## SnSi3O8 in Fmm2, No. 42, at p = 4 GPa
PBE results
volume: 19.6 Å^3/atom

## RbLiTa2O6 in R32, No. 155, at p = 5 GPa
PET-MAD-S 1.6 (machine-learned potential) results
volume: 12.0 Å^3/atom

## In3Cu5O4 in Pm, No. 6, at p = 4 GPa
PBE results
volume: 15.2 Å^3/atom

## LaNdH6 in R-3m, No. 166, +0.75% (0001) biaxial strain
LDA results
volume: 9.7 Å^3/atom

## SnWO5 in I4mm, No. 107
PBEsol results
volume: 18.7 Å^3/atom

## FeCo3S8 in R-3, No. 148, +2% (0001) biaxial strain
PET-OMat-S (machine-learned potential) results
volume: 14.1 Å^3/atom

## matlockite-type BaFI in P4/nmm, -2.25% uniaxial strain along [110]
r2SCAN results
remark: doubtful: it relaxed to a cell whose proportions differ from the given one's by over 8%
volume: 29.3 Å^3/atom
measured: unstrained BaFI (P4/nmm): volume = 28.74 Å³/atom (diffraction)

## GeSiC2 in P3m1
LDA results
volume: 10.9 Å^3/atom

## La3YAl4O12 in Im-3m, at 6 GPa
PET-OMat-S (machine-learned potential) results
volume: 10.5 Å^3/atom

## Hf2SiN4 in Imma, No. 74
PET-OMat-S (machine-learned potential) results
volume: 11.7 Å^3/atom

## orthorhombic perovskite BaTiO3, -1.6% (001) biaxial strain
PBE results
volume: 13.4 Å^3/atom
measured: unstrained BaTiO3 (Amm2): volume = 12.85 Å³/atom (diffraction)

## Hf2Ta3V2C7 in R3m, No. 160, +1.2% (0001) biaxial strain
MACE-MPA-0 (machine-learned potential) results
volume: 11.1 Å^3/atom

## ReO3-type WO3, +0.75% (001) biaxial strain
PBEsol results
volume: 13.9 Å^3/atom
measured: unstrained WO3 (P21/c): volume = 13.24 Å³/atom (diffraction)

## CdSiCO in P3m1
PBEsol results
volume: 13.9 Å^3/atom

## Zn2SeTe in P3m1
PBE results
volume: 26.6 Å^3/atom

## GaAl3P2As2 in Pm, No. 6
GFN1-xTB (tight binding) results
volume: 21.8 Å^3/atom

## trigonal Te, +3% (0001) biaxial strain
PET-OMat-S+D3(BJ) (machine-learned potential) results
volume: 33.3 Å^3/atom
measured: unstrained Te (P3121): volume = 33.99 Å³/atom (diffraction)

## Mo2S3Se in P3m1, No. 156
PBE+D3(BJ) results
volume: 17.8 Å^3/atom

## Cu3Sn in Pmmn, No. 59, at p = 9 GPa
LDA results
volume: 12.8 Å^3/atom
measured: Cu3Sn (Pmmn) at ambient pressure: volume = 14.05 Å³/atom (diffraction)

## rock-salt LaTe
LDA results
volume: 32.3 Å^3/atom
measured: volume = 33.32 Å³/atom (diffraction)

## WVO4 in Pmma, No. 51, uniaxial strain ε = -0.5% along [100]
PBE results
volume: 17.4 Å^3/atom

## PtNi3Ge2Si2 in Pm
PBEsol results
volume: 13.3 Å^3/atom

## zinc-blende GaN in F-43m, No. 216, uniaxial strain ε = +0.75% along [001]
r2SCAN+D3(BJ) results
volume: 11.6 Å^3/atom
measured: unstrained GaN (P63mc): volume = 11.52 Å³/atom (diffraction)

## NiAl in R-3m, +4.5% biaxial strain in the (0001) plane
MEAM (force field) results
volume: 13.4 Å^3/atom
measured: unstrained NiAl (Pm-3m): volume = 11.96 Å³/atom (diffraction)

## hcp Ru, -1.2% (11-20) biaxial strain
PBEsol results
volume: 13.1 Å^3/atom
measured: unstrained Ru (P63/mmc): volume = 13.55 Å³/atom (diffraction)

## Sn3STe2 in I4/mmm, No. 139
LDA results
volume: 28.1 Å^3/atom

## SnSi3 in P3m1, -0.8% biaxial strain in the (0001) plane
PBE results
volume: 23.6 Å^3/atom

## SiGe in Pmm2, No. 25
GFN1-xTB (tight binding) results
volume: 23.2 Å^3/atom

## AuCuAl2 in P-3m1
PET-OMAD-S (machine-learned potential) results
volume: 16.5 Å^3/atom

## GaAl2P3 in Cm
CHGNet 0.3.0 (machine-learned potential) results
volume: 20.9 Å^3/atom

## rock-salt ZrN
PET-OMat-S (machine-learned potential) results
volume: 12.1 Å^3/atom
measured: volume = 11.99 Å³/atom (diffraction)

## KH2PO3Te in Cm, No. 8, uniaxial strain ε = +1.2% along [010]
PET-MAD-S 1.6 (machine-learned potential) results
volume: 16.8 Å^3/atom